TaNbC2 (space group P-6m2) was studied in DFT (PBEsol), where its V/N equals 12.9 Å^3/atom.
A 2D sheet of Sb2Te3 was studied in DFT (PBE) (remark: without LO-TO splitting), where its ω_max(Γ) equals 169 cm^-1.
Within DFT (PBEsol), PbHfSr2O6 (space group No. 123) is found to have a V/N of 14.4 Å^3/atom.
Ba2SrTi3O9 (space group Amm2) was studied in revPBE, where its calculated min. direct gap equals 2.678 eV.
In6GaSbAs6 (space group R3m) was studied in r2SCAN meta-GGA, where its lattice parameter a equals 4.324 angstrom, its c-axis lattice parameter equals 74.10 angstrom, its mass per unit volume equals 5.522 g/cm3, its average nearest-neighbor distance ⟨dNN⟩ equals 2.619 angstrom, its shortest In–X distance (X in the first shell) equals 2.645 angstrom and its distance from In to its farthest first-shell neighbor equals 2.838 angstrom.
In the lab, NiSi (Pnma) shows a = 5.182, b = 3.334, c = 5.619 Å (powder X-ray diffraction, on the paper's own axes) and a density of 5.86 g/cm³ (B31 (MnP type)). MnP-type NiSi (space group No. 62) was studied in DFT (PBEsol), where its lattice parameter a equals 5.090 angstrom, its length of lattice vector b equals 3.378 angstrom, its c-axis lattice parameter equals 5.519 angstrom, its mass per unit volume equals 6.074 g/cm3, its average nearest-neighbor distance ⟨dNN⟩ equals 2.267 angstrom and its shortest Si–X distance (X in the first shell) equals 2.267 angstrom.
YB6 (space group Pm-3m) was studied in DFT-LDA, where its average DOS within approximately ±0.2 eV of the Fermi level equals 0.116 states/eV per atom.
TiCl4 (space group P2/c) was studied in DFT (PBE), where its me* equals 4.06 m₀.
Al5C3N (space group No. 194) (+2% uniaxial strain parallel to [0001]) was studied in DFT (PBEsol), where its static relative permittivity equals 21.2.
AlB3N4 (space group No. 156) was studied in PET-MAD-S 1.6 (machine-learned potential), where its V/N equals 7.0 Å^3/atom.
CrSO6 (space group No. 139) (at 7.5 GPa) was studied in r2SCAN meta-GGA, where its average DOS within approximately ±0.4 eV of the Fermi level equals 0.482 states/eV per atom.
Within rev-vdW-DF2, Ge8SSe7 (space group No. 6) is found to have a V/N of 23.1 Å^3/atom.
Within TPSS, GaAuPtLi (space group No. 216) is found to have an average DOS within approximately ±0.2 eV of the Fermi level of 0.328 states/eV per atom and a Fermi-surface average of vF of 10.10 10⁵ m/s.
ZnCd2S2Se (space group No. 44) (-2.4% uniaxial strain parallel to [010]) was studied in HSE06@PBE, where its calculated band gap Eg equals 2.06 eV.
Al3InZn2O8 (space group No. 166) was studied in DFT (PBEsol), where its formation energy equals -2.38 eV atom⁻¹.
Within PBE+U, V4Sr3O9 (space group No. 5) is found to have a V/N of 12.9 Å^3/atom.
Within DFT-LDA, Ba2ZrTiO6 (space group P4/mmm) (at 16 GPa) is found to have a V/N of 12.4 Å^3/atom.
Within DFT (PBEsol), Bi2Mg2Ca (space group No. 164) (+0.5% uniaxial strain parallel to [1-100]) is found to have a lowest ω_opt(Γ) (< 0 if imaginary) of 57.57 cm^-1.
Within DFT (PBEsol), InZnSc6C2 (space group No. 123) is found to have a V/N of 18.0 Å^3/atom.
SrCdNF (space group No. 160) was studied in DFT (PBEsol), where its formation energy equals -1.35 eV atom⁻¹.
In experiments on CdS (P63mc), the band gap is 2.53 eV (298 K). wurtzite CdS was studied in r2SCAN meta-GGA, where its calculated band gap Eg equals 1.52 eV.
Within MACE-MPA-0 (machine-learned potential), TiMgSe3 (space group No. 8) is found to have a lowest ω_opt(Γ) (< 0 if imaginary) of 28.53 cm^-1.
NbTaO5 (space group No. 26) (+0.75% uniaxial strain parallel to [010]) was studied in DFT (PBE), where its lattice parameter a equals 3.606 angstrom, its length of lattice vector b equals 5.800 angstrom, its c-axis lattice parameter equals 12.00 angstrom, its mass per unit volume equals 4.681 g/cm3, its average nearest-neighbor distance ⟨dNN⟩ equals 1.864 angstrom and its shortest Ta–X distance (X in the first shell) equals 1.820 angstrom.
Within LAK, Hf2SiGeTe8 (space group No. 47) (remark: doubtful: it includes the strain energy of another functional's geometry) is found to have a formation energy of -0.13 eV atom⁻¹.